DFT results

| formula | symmetry | theory | electron-phonon coupling λ | experiment |
|---|---|---|---|---|
| MoSi | P213, no. 198 | linear response in r2SCAN | 1.05 | - |
| TlRhSm4 | F-43m, no. 216 | linear response in r2SCAN | 0.50 | - |
| Al3Pt4La2 | Cmce, no. 64 | linear response in r2SCAN | 0.66 | - |
| Nb3Ba2KO9 | P-3m1, no. 164 | linear response in PBEsol | 0.18 | - |
| Al2NiTi3O | Fd-3m, no. 227 | linear response in r2SCAN | 0.40 | - |
| Ho5S4 | R-3m, no. 166 | linear response in r2SCAN | 0.60 | - |
| Ti2HfN2 | Immm, no. 71 | linear response in r2SCAN | 0.37 | - |
| PtBaGe3 | I4mm, no. 107 | linear response in r2SCAN | 0.40 | - |
| ScRhSi2 | Pnma | linear response in r2SCAN | 0.22 | - |
| Pd7Ba2 | R-3m, no. 166 | linear response in r2SCAN | 0.35 | - |
| Y2SbSe | Pmmn, no. 59 | linear response in r2SCAN | 0.39 | - |
| Zr8C5 | R-3m, no. 166 | linear response in r2SCAN | 0.22 | - |
| Zr2BN | Cmcm, no. 63 | linear response in r2SCAN | 0.43 | - |
| Y3ZrN4 | Cmmm | linear response in r2SCAN | 0.34 | - |
| MAX-phase Ti2GeC | - | linear response in PBEsol | 0.33 | - |
| Zr6ON5 | C2/m | linear response in r2SCAN | 1.04 | - |
| Sn2Nb | P6222, no. 180 | linear response in r2SCAN | 0.70 | - |
| ZnY4S2 | Cmcm, no. 63 | linear response in r2SCAN | 0.53 | - |
| Ti5Ge3 | P63/mcm | linear response in PBEsol | 0.24 | - |
| AlTi3N | Cmcm, no. 63 | linear response in r2SCAN | 0.33 | - |
| In2S | P-3m1, no. 164 | linear response in r2SCAN | 1.04 | - |
| GaDy4S2 | Cmcm, no. 63 | linear response in r2SCAN | 0.46 | - |
| SrGa3Ge | I4mm | linear response in r2SCAN | 0.49 | - |
| AlB2-type NbB2 | P6/mmm | linear response in PBEsol | 0.69 | electron–phonon coupling constant = 0.36 (polycrystal, by McMillan's formula, McMillan formula from calorimetric Tc and Debye temperature) |